DFT results

In2O3 in Pbcn by r2SCAN+D3(BJ)-ATM (remark: without LO-TO splitting) -> highest zone-center phonon frequency 624 cm-1; vs measured: In2O3 (cubic bixbyite, Ia-3): highest zone-centre phonon = 636.2 cm⁻¹ (single crystal, 10 K, Raman spectroscopy)
Cu2Ge in Fm-3m by HSE06 hybrid DFT (remark: without LO-TO splitting) -> highest zone-center phonon frequency 214 cm-1
rock-salt gallium nitride, -2% biaxial strain in the (111) plane by DFT (PBEsol) (remark: without LO-TO splitting) -> highest zone-center phonon frequency 286 cm-1; vs measured: unstrained GaN (F-43m): highest zone-centre phonon = 552 cm⁻¹
Rh3NbTi2 in P4/mmm by DFT (PBEsol) (remark: without LO-TO splitting) -> highest zone-center phonon frequency 287 cm-1
SrCoF6 in R-3m, +0.75% uniaxial strain along [1-100] by PET-OMat-S (machine-learned potential) (remark: without LO-TO splitting) -> highest zone-center phonon frequency 578 cm-1
MoNbGe2 in P3m1 by DFT (PBEsol) (remark: without LO-TO splitting) -> highest zone-center phonon frequency 316 cm-1
PdY2Te in R-3m by HSE06 hybrid DFT (remark: without LO-TO splitting) -> highest zone-center phonon frequency 158 cm-1
InPt2CdBa in F222 by HSE06 hybrid DFT (remark: without LO-TO splitting) -> highest zone-center phonon frequency 140 cm-1
InSbSeTe2 in C2/m, +3% uniaxial strain along [010], other dimensions held by MACE-MPA-0+D3(BJ) (machine-learned potential) (remark: without LO-TO splitting) -> highest zone-center phonon frequency 165 cm-1
ZnRu2Y3 in P4/mmm by PET-OMat-S (machine-learned potential) (remark: without LO-TO splitting) -> highest zone-center phonon frequency 194 cm-1
Au3Cs3P2 in R-3m, +2.25% uniaxial strain along [11-20] by DFT (PBEsol) (remark: without LO-TO splitting) -> highest zone-center phonon frequency 317 cm-1
MoCo4Al3 in P4/mmm by SevenNet-0 (machine-learned potential) (remark: without LO-TO splitting) -> highest zone-center phonon frequency 312 cm-1
Zn2ZrCd in P4/mmm, on the lattice of MgZrZn2 by PET-MAD-S 1.6 (machine-learned potential) (remark: without LO-TO splitting) -> highest zone-center phonon frequency 194 cm-1
RbSiH2 in C2, +1% biaxial strain in the (100) plane by DFT (PBEsol) (remark: without LO-TO splitting) -> highest zone-center phonon frequency 1875 cm-1
AgCsPo in P4/nmm, +3% biaxial strain in the (001) plane by CAM-B3LYP+SOC (remark: without LO-TO splitting) -> highest zone-center phonon frequency 77 cm-1
AuPt2Mg3 in P4/mmm, -0.75% biaxial strain in the (110) plane by HSE06 hybrid DFT (remark: without LO-TO splitting) -> highest zone-center phonon frequency 322 cm-1